wurtzite ZnS (space group P63mc), -1% biaxial strain in the (11-20) plane / DFT-PBEsol / bulk modulus 84 GPa; vs experimental value: unstrained ZnS (P63mc): bulk modulus 76 GPa (single crystal)
NiRuZrSi2 (space group I-4m2, No. 119) / PET-OMAD-S (machine-learned potential) / bulk modulus 181 GPa
B1 NaI / DFT-PBEsol / bulk modulus 17 GPa; vs experimental value: bulk modulus 15 GPa (shock wave)
CuAl2-type Cr2B / DFT-PBEsol / bulk modulus 316 GPa
D022 Ni3Ta / PET-OMat-S (machine-learned potential) / bulk modulus 225 GPa
alpha-Ti / DFT-PBEsol / bulk modulus 119 GPa; vs experimental value: bulk modulus 105 GPa (polycrystal, 298 K)
Li8TeS3 (space group Pm-3m) / PET-OMAD-S (machine-learned potential) / bulk modulus 35 GPa
wurtzite ZnSe (space group P63mc, No. 186) / DFT-PBE / bulk modulus 57 GPa; vs experimental value: ZnSe (cubic, F-43m): bulk modulus 59.5 GPa (single crystal, 298 K, from single-crystal elastic constants at constant E)
AlB2-type ScB2 / DFT-PBEsol / bulk modulus 201 GPa; vs experimental value: bulk modulus 196 GPa (powder, high-pressure X-ray diffraction)
ordered Ga0.5In0.5Sb (space group C222, No. 21) / DFT-PBEsol / bulk modulus 57 GPa
MoTa (space group P4/nmm, No. 129) / PET-OMAD-S (machine-learned potential) / bulk modulus 216 GPa
GeSi3 (space group Fmm2), -1% uniaxial strain along [100] / DFT-PBEsol / bulk modulus 82 GPa
body-centered cubic Li / PET-OMAD-S (machine-learned potential) / bulk modulus 13 GPa; vs experimental value: bulk modulus 11.1 GPa (polycrystal, 295 K, ultrasonic pulse-echo)
B2 AgMg / DFT-PBEsol / bulk modulus 74 GPa; vs experimental value: bulk modulus 65.5 GPa (beta', single crystal, 300 K, from single-crystal elastic constants)
xenotime YPO4 / PET-OMAD-S (machine-learned potential) / bulk modulus 143 GPa; vs experimental value: bulk modulus 132 GPa (zircon, ultrasound)
AlB2-type VB2 (space group P6/mmm, No. 191) / DFT-PBEsol / bulk modulus 299 GPa; vs experimental value: bulk modulus 322 GPa
Rb2CsCl3 (space group P-3m1, No. 164) / DFT-PBEsol / bulk modulus 19 GPa
half-Heusler SnNiHf (space group F-43m, No. 216) / DFT-PBEsol / bulk modulus 141 GPa
ZnGeN2 (space group R-3m, No. 166), +1% (0001) biaxial strain / DFT-PBEsol / bulk modulus 201 GPa
SnPd2Lu (space group Fm-3m, No. 225) / optB88-vdW / bulk modulus 117 GPa
Sc3LaAs4 (space group Pm-3m, No. 221) / optB88-vdW / bulk modulus 77 GPa
KNa3Cl4 (space group Pm-3m) / DFT-PBE / bulk modulus 22 GPa
Ba2Mg4Bi3As (space group Cm) / PET-OMAD-S (machine-learned potential) / bulk modulus 36 GPa
B2 RuZr (space group Pm-3m, No. 221) / DFT-PBE / bulk modulus 183 GPa
Nb4CN3 (space group P4/mmm) / DFT-PBEsol / bulk modulus 330 GPa
AlB2-type TaB2 / DFT (r2SCAN) / bulk modulus 316 GPa; vs experimental value: bulk modulus 336.3 GPa (AlB2-type hexagonal, powder, equation of state from high-pressure X-ray diffraction)
Ba (space group Im-3m), at 6 GPa / DFT-PBEsol / bulk modulus 22 GPa; vs experimental value: Ba (bcc, Im-3m) at ambient pressure: bulk modulus 9.6 GPa
antifluorite Na2Se (space group Fm-3m, No. 225), at 0.5 GPa / DFT-PBEsol / bulk modulus 28 GPa
Sn6YLa (space group Fm-3m, No. 225) / DFT (LDA) / bulk modulus 70 GPa
rock-salt LaAs (space group Fm-3m) / MACE-MPA-0 (machine-learned potential) / bulk modulus 62 GPa; vs experimental value: bulk modulus 92 GPa
hexagonal PbPt / DFT-PBEsol / bulk modulus 112 GPa
In2AlNP2 (space group Imm2) / SevenNet-l3i5 (machine-learned potential) / bulk modulus 82 GPa